Computed values

## purple plague (AuAl2) (Fm-3m)
LDA results
atomic volume: 18 Å³ per atom
expt.: volume 18.00 Å³/atom (diffraction)

## PtSn2Zr2S10 (P-3m1)
rVV10 results
atomic volume: 22 Å³ per atom

## In6WO12 (R-3), -2.4% uniaxial strain along [0001]
PBEsol results
atomic volume: 12 Å³ per atom
expt.: unstrained In6WO12 (R-3): volume 12.19 Å³/atom (diffraction)

## RaGaO6I (P312)
PBEsol results
atomic volume: 15 Å³ per atom